Calculated properties

When Ni<sub>3</sub>Pd<sub>7</sub> in C2/m, No. 12 is calculated with r2SCAN, the volume per atom is 13.9 Å³/atom.

When Hf3MnBe5 in P-62m is calculated with r2SCAN, the volume per atom is 13.7 Å³/atom.

When Y<sub>3</sub>Al in Pm-3m, No. 221 is calculated with PBEsol, the volume per atom is 26.2 Å³/atom.

We ran r2SCAN on Mg<sub>11</sub>Ga<sub>18</sub>S<sub>36</sub> in P1, No. 1 and found that its volume per atom is 23.4 Å³/atom.

We ran HSE06+D3 on Au<sub>4</sub>Sb<sub>4</sub>P<sub>8</sub>IF<sub>47</sub> in P1, No. 1 and found that its volume per atom is 16.9 Å³/atom.

We ran r2SCAN on scandium molybdate in R-3c, No. 167 and found that its volume per atom is 19.1 Å³/atom.

When InPSe2S2 in P21 is calculated with HSE06+D3, the volume per atom is 24.8 Å³/atom.

We ran r2SCAN on PbAl<sub>4</sub>O<sub>8</sub> in C2/m, No. 12 and found that its volume per atom is 10.9 Å³/atom.

When Y<sub>3</sub>AlSi<sub>5</sub>ON<sub>10</sub> in P2, No. 3 is calculated with r2SCAN0, the volume per atom is 11.9 Å³/atom.

We ran r2SCAN on LaEuZnTaO<sub>6</sub> in Pc, No. 7 and found that its volume per atom is 12.8 Å³/atom.

When Cs2Hg3C22 in P2/m is calculated with r2SCAN, the volume per atom is 14.2 Å³/atom.

We ran HSE06 on CaLuAlO<sub>4</sub> in Pnma, No. 62 and found that its volume per atom is 13.8 Å³/atom.

When scandium nickel borocarbide in I4/mmm, No. 139 is calculated with r2SCAN, the volume per atom is 10.0 Å³/atom.

When IrGe<sub>4</sub>As<sub>3</sub> in P1, No. 1 is calculated with r2SCAN+rVV10, the volume per atom is 19.8 Å³/atom.

We ran r2SCAN on HfTaN<sub>2</sub> in Pbcm, No. 57 and found that its volume per atom is 11.1 Å³/atom.

When MgTi3C2N2 in P4/mmm is calculated with r2SCAN, the volume per atom is 9.9 Å³/atom.

In experiments on Li3NbO4 (C2/m), the volume is 9.39 Å³/atom (20 K, diffraction). When lithium orthoniobate in I-42m, No. 121 is calculated with r2SCAN, the volume per atom is 11.3 Å³/atom.

When GeB<sub>31</sub>P<sub>32</sub> in P-43m, No. 215 is calculated with r2SCAN+rVV10, the volume per atom is 11.8 Å³/atom.

When Ti<sub>5</sub>Ge<sub>2</sub>Ta<sub>2</sub>N<sub>10</sub> in P-3m1, No. 164 is calculated with r2SCAN, the volume per atom is 10.4 Å³/atom.

We ran r2SCAN on Mg<sub>2</sub>TlSn<sub>2</sub>As<sub>5</sub> in P1, No. 1 and found that its volume per atom is 28.3 Å³/atom.

We ran r2SCAN on Co<sub>6</sub>AlSi in P4/mmm, No. 123 and found that its volume per atom is 11.0 Å³/atom.

When Au<sub>3</sub>GaAl<sub>8</sub> in Pm-3m, No. 221 is calculated with r2SCAN, the volume per atom is 18.1 Å³/atom.

In experiments on NbPt3 (P21/m), the volume is 15.35 Å³/atom (diffraction). We ran r2SCAN on D0a NbPt<sub>3</sub> and found that its volume per atom is 15.6 Å³/atom.

When SrGdCuSe3 in Pnma is calculated with r2SCAN+rVV10, the volume per atom is 24.5 Å³/atom.

When Sc<sub>2</sub>InHf<sub>2</sub>N<sub>3</sub> in P6<sub>3</sub>/mmc, No. 194 is calculated with r2SCAN, the volume per atom is 14.0 Å³/atom.

Experimentally, Hg3Te2Br2 (I213) has a volume of 31.01 Å³/atom (diffraction). We ran r2SCAN+rVV10 on Hg<sub>3</sub>Te<sub>2</sub>Br<sub>2</sub> in I2<sub>1</sub>3, No. 199 and found that its volume per atom is 31.3 Å³/atom.

When SrCa<sub>2</sub>Al<sub>2</sub>N<sub>4</sub> in Cc, No. 9 is calculated with r2SCAN, the volume per atom is 13.9 Å³/atom.

In experiments on SnS (Pnma), the volume is 24.31 Å³/atom (diffraction). We ran HSE06+D3 on tin monosulfide in Pmn2<sub>1</sub>, No. 31 and found that its volume per atom is 24.7 Å³/atom.

We ran r2SCAN+rVV10 on ScCr<sub>6</sub>Te<sub>8</sub> in P-3m1, No. 164 and found that its volume per atom is 24.6 Å³/atom.

We ran r2SCAN on RhSiSe in P21/c and found that its volume per atom is 17.2 Å³/atom.

When Ba<sub>3</sub>CaAs<sub>2</sub>F<sub>2</sub> in P2<sub>1</sub>, No. 4 is calculated with HSE06+D3, the volume per atom is 26.6 Å³/atom.

When RbSc<sub>2</sub>Hf<sub>5</sub>N<sub>8</sub> in R-3m, No. 166 is calculated with LDA, the volume per atom is 12.0 Å³/atom.